Calculated properties

MgZnO2 (P3m1), +1% biaxial strain in the (0001) plane
functional: rigid-ion Morse (force field)
energy difference ΔE with respect to the unstrained lattice: 1.037 meV atom⁻¹
average in-plane stress (σxx + σyy)/2 (tensile > 0): 1.345 GPa

ordered Ga0.5Al0.5N (P3m1, #156)
functional: GGA-PBEsol
lowest zone-center optical phonon frequency (negative if imaginary): 181.4 1/cm
average ε∞: 5.129
static refractive index n(0) averaged over directions: 2.265
birefringence Δn (ne − no): 0.040
expt.: Ga0.5Al0.5N (alloy, P63mc): electronic permittivity 4.4 (film, in the basal plane, infrared ellipsometry)

MoSi2-type AlCr2, +1% uniaxial strain along [110]
functional: CHGNet 0.3.0 (machine-learned potential)
lowest zone-center optical phonon frequency (negative if imaginary): 169.8 1/cm

Ni9PtFeMn (P4mm, #99)
functional: GGA-PBEsol
density of states within about 0.4 eV of the Fermi energy: 1.130 states/eV per atom
spin polarisation of the electronic states near the Fermi level: -43.58 %
largest on-site spin moment: 3.261 μ_B

hexagonal HgO
functional: vdW-DF-C09
E_form: -0.79 eV atom⁻¹
expt.: formation enthalpy -89.54 kJ/mol (red hexagonal)

Pt5Mo (Cm, #8), +1% biaxial strain in the (001) plane
functional: LDA
unit-cell edge length a: 10.36 Å
length of lattice vector b: 2.780 Å
lattice constant c: 6.419 Å
mass density: 19.99 g/cm³
average nearest-neighbor distance: 2.686 Å
smallest first-neighbour distance of molybdenum: 2.670 Å

ordered InSb0.25P0.75 (P-43m, #215)
functional: GGA-PBEsol
mass density: 5.092 g/cm³
average nearest-neighbor distance: 2.595 Å
unit-cell edge length a: 6.035 Å
average nearest-neighbor distance at the 4-coordinate In site: 2.615 Å

Ni3PdPt2Fe2 (Pmm2, #25), -3% uniaxial strain along [001]
functional: PET-OMat-S (machine-learned potential)
volume per atom: 12.7 Å³/atom